ReSSe (No. 160); DFT (r2SCAN); DOS within ~0.2 eV of E<sub>F</sub>: 0.668 states/eV per atom; mean Fermi speed: 3.642 10⁵ m/s
HfWO5 (I4mm); DFT (PBE) (remark: doubtful: it includes the strain energy of another functional's geometry); formation energy: -2.58 eV per atom
Ga5AlN6 (P3m1); revPBE; calculated bandgap energy: 2.24 eV
InGaCuO<sub>4</sub> (No. 160), [0001] axis strained uniaxially by -1%; DFT (PBEsol); volume: 11.6 Å³ per atom
beta-WP<sub>2</sub>, [100] axis strained uniaxially by -1.2%; DFT (LDA); volume: 14.2 Å³ per atom; vs experimental value: unstrained WP2 (Cmc21): volume 14.64 Å³/atom (diffraction)
CdCuO2 (P4/mmm); RPBE; DOS within ~0.2 eV of E<sub>F</sub>: 0.611 states/eV per atom; mean Fermi speed: 3.318 10⁵ m/s
Sr<sub>3</sub>NiIrO<sub>6</sub> (No. 167); DFT (PBE); maximum local spin moment: 1.322 μB; vs experimental value: ordered moment 1.5 μB (rhombohedral chain structure (K4CdCl6-type), for Ni, 2 K, neutron powder diffraction)
GaPO<sub>4</sub> (No. 82); DFT (PBE); Voigt–Reuss–Hill shear modulus: 19.85 GPa; aggregate Young's modulus Y (VRH): 47.63 GPa; c<sub>11</sub>: 58.70 GPa; c<sub>12</sub>: -7.74 GPa; c<sub>13</sub>: 22.59 GPa
WMoO6 (P21), -2.25% uniaxial strain along [010], other dimensions held; DFT (PBEsol); calculated E<sub>g</sub>^dir: 1.517 eV
V<sub>2</sub>H (No. 21); DFT (LDA) (remark: doubtful: it includes the strain energy of another functional's geometry); formation energy: -0.23 eV per atom
rutile TiO2 (P42/mnm), -1.6% uniaxial strain along [001]; DFT (PBE); unit-cell edge length a: 4.672 angstrom; c: 2.920 angstrom; calculated density: 4.161 g/cc; avg. NN distance r<sub>NN</sub>: 1.948 angstrom; min. Ti–1NN distance: 1.948 angstrom; maximum distance from Ti to its first-shell neighbors: 2.014 angstrom; vs experimental value: unstrained TiO2 (rutile, P42/mnm): a = 4.593, c = 2.961 Å, density 4.24 g/cm³ (specific gravity)
TaOTe (Pmn21); DFT (PBEsol); volume: 17.6 Å³ per atom